AFQMC predicts that As2MgZn2 (P-3m1) has a cohesive energy (E_coh) of 2.380 eV/atom.
DFT-LDA gives Co2Fe3Ni (C2/m) a DOS near E_F (about ±0.4 eV) of 1.175 states/eV per atom, a spin polarisation near the Fermi level of -35.01 % and a largest atomic spin magnetic moment of 2.548 μB.
r2SCAN meta-GGA gives MgCd2HgS4 (Pm) a volume per atom of 24.8 Å3/atom.
DFT (PBEsol) predicts that ordered Ti4FeZn0.5Cd0.5 (I4/mmm) (+1.5% uniaxial strain along [001], other dimensions held) has a DOS near E_F (about ±0.4 eV) of 0.827 states/eV per atom, a strain energy per atom of 1.869 meV per atom and a tension-positive uniaxial stress of 2.428 GPa.
DFT (PBEsol) predicts that ordered MgTe0.75S0.25 (Cm) has a volume per atom of 30.3 Å3/atom.
r2SCAN meta-GGA predicts that HfK2Se3SnTe (Pm) has a mean bond length at the Se site for 6-fold coordination of 3.103 Å and a mean bond length at the Te site for 6-fold coordination of 3.217 Å.
PET-OMat-S (machine-learned potential) predicts that TiNbV4 (F-43m) (remark: without LO-TO splitting) has a highest phonon wavenumber at q = 0 (without LO–TO splitting) of 321 cm^-1.
DFT (PBEsol) gives B3In2Sb5 (R3m) a theoretical density of 6.254 g/cm3, a mean nearest-neighbour distance of 2.384 Å, an a-axis lattice constant of 3.553 Å, a unit cell dimension c of 63.44 Å and a mean distance between the boron site and the 4 closest atoms of 2.221 Å.
SevenNet-0 (machine-learned potential) predicts that Au2GeS3TeZn (Cm) (remark: doubtful: it relaxed to a cell whose proportions differ from the given one's by over 8%) has a heat of formation of -0.26 eV/atom.
r2SCAN+D4 predicts that ordered In0.2Al0.8Sb0.2As0.8 (Imm2) (at 6 GPa) (remark: doubtful) has an ε(0) of 10.9.
SevenNet-l3i5 (machine-learned potential) gives YNiSiN (P4/nmm) a lowest ω_opt(Γ) (< 0 if imaginary) of 94.87 cm^-1.
In the lab, Co2FeAl (Fm-3m) shows a saturation moment per atom of 1.317 μB. r2SCAN meta-GGA predicts that Co2FeAl (P4/mmm) has a magnetic moment per atom of 1.25 μ_B/atom.